Computed values

| formula | space group | case | functional | remark | result | observed |
|---|---|---|---|---|---|---|
| YScGaN<sub>3</sub> | P3m1 | - | DFT (PBE) | - | elastic constant C33 359.1 GPa; elastic constant C44 67.49 GPa | - |
| PdCo<sub>2</sub> | P-3m1 | - | EAM (force field) | without LO-TO splitting | top optical phonon 268 cm⁻¹ | - |
| zircon-type calcium chromate | - | - | DFT (PBEsol) | - | lowest optical phonon at the zone centre (negative if imaginary) 63.44 cm⁻¹; mean electronic relative permittivity 3.694; long-wavelength refractive index (mean over directions) 1.922; birefringence (extraordinary less ordinary index) 0.117 | - |
| ScSb3Te6 | - | sheet | DFT (PBE) | doubtful | electron affinity 4.47 eV | - |
| BaPd<sub>2</sub>PSb | P4mm | biaxially strained by -2% in the (001) plane | DFT (PBE) | - | strain normal to the (001) plane 2.453 % | - |
| Sc<sub>3</sub>InS<sub>3</sub>Se<sub>3</sub> | R3m | - | PET-OMAD-S+D3(BJ) (machine-learned potential) | - | elastic constant C44 12.40 GPa; Poisson's ratio (Hill average) 0.304 | - |
| PtInTl | F-43m | - | DFT-LDA | - | energy of formation -0.22 eV per atom | - |
| body-centered cubic tantalum | - | - | DFT (PBE) | - | volume 18.3 Å³ per atom | volume 18.01 Å³/atom (diffraction) |
| RuPbS<sub>4</sub> | Cmmm | - | PET-OMat-S (machine-learned potential) | - | lowest optical phonon at the zone centre (negative if imaginary) -159.8 cm⁻¹ | - |
| Pb<sub>3</sub>HfZr<sub>2</sub>O<sub>9</sub> | P3m1 | biaxially strained by +1.5% in the (0001) plane | DFT (PBEsol) | - | volume 14.6 Å³ per atom | - |
| CoNi<sub>2</sub>Si<sub>6</sub> | P-3m1 | biaxially strained by -0.75% in the (0001) plane | revPBE | - | volume 13.3 Å³ per atom | - |
| In<sub>2</sub>BSb<sub>3</sub> | P-3m1 | - | DFT (PBEsol) | - | density of states within about 0.2 eV of the Fermi level 0.446 states/eV per atom | - |